Simulation summary

Formula & Space group & System & lab value & Theory & Remark & Result \\
\hline
PbHfTe2Se2 & - & nanosheet & - & PBE & - & near-Fermi-level density of states (DOS, window half-width ≈ 0.2 eV) 0.399 states/eV per atom \\
CrTlS2O8 & P321 & - & - & PBE+U & - & magnetic moment 0.00 μB/atom \\
Ti6SeS5 & P-6m2 & biaxial ε∥ = -0.75%, (0001) plane & - & PBEsol & - & mean atomic volume 14.5 Å^3/atom \\
ordered WSe1.75Te0.25 & P3m1 & - & - & PBE & - & effective mass of electrons 0.50 mₑ \\
eta2-CuAl & - & initial space group P-1 & - & r2SCAN & - & near-Fermi-level density of states (DOS, window half-width ≈ 0.2 eV) 0.203 states/eV per atom \\
MoReSe4 (molybdenum rhenium selenide) & - & nanosheet, +0.75% uniaxial strain along the shortest lattice vector & - & PBE & - & in-plane transverse strain -0.142 % \\
manganese chloride & P-3m1 & at the lattice parameters of TiCl2 & - & PBEsol & - & maximum atom-resolved spin moment 4.393 μB \\
BiSbAs2O10 & P-1 & biaxial ε∥ = +2%, (100) plane & - & PBE & - & effective mass of electrons 0.72 mₑ \\
CrZrCN & R3m & - & - & LDA & not the ground state & near-Fermi-level density of states (DOS, window half-width ≈ 0.2 eV) 0.635 states/eV per atom; average band velocity magnitude at EF 2.797 10⁵ m/s; spin polarization near EF 50.66 %; maximum atom-resolved spin moment 1.961 μB \\
SrMgSe2 (strontium magnesium selenide) & R-3m & biaxial ε∥ = -0.75%, (0001) plane & - & PBEsol+D3 & - & theoretical direct band gap 2.462 eV \\
ordered Sn0.125Ge0.125Si0.75 & Cm & biaxial ε∥ = +1.6%, (010) plane & - & GFN1-xTB (tight binding) & - & mean atomic volume 23.7 Å^3/atom \\
SmBCO & Pmmm & biaxial ε∥ = +2.4%, (001) plane & - & PBEsol & - & near-Fermi-level density of states (DOS, window half-width ≈ 0.4 eV) 0.720 states/eV per atom; spin polarization near EF 53.19 %; average of the two in-plane principal stresses (tension taken as positive) 6.512 GPa \\
Sn3SiO8 & Pmmm & +1% biaxial strain in the (010) plane & - & PBE & - & longest Si–neighbour distance in the first coordination sphere 1.966 Å; (010) out-of-plane strain -0.410 % \\
WMo2VS8 & P3m1 & - & - & PBE+D3(BJ) & - & formation energy -1.00 eV per atom \\
Tl2Ga2Se3Te & P3m1 & - & - & LDA & - & near-Fermi-level density of states (DOS, window half-width ≈ 0.4 eV) 0.104 states/eV per atom \\
open-framework Si (Si24) & Cmcm & - & bulk modulus = 91 GPa (powder, synchrotron X-ray diffraction in a diamond anvil cell) & EDIP (force field) & - & bulk modulus K 92 GPa \\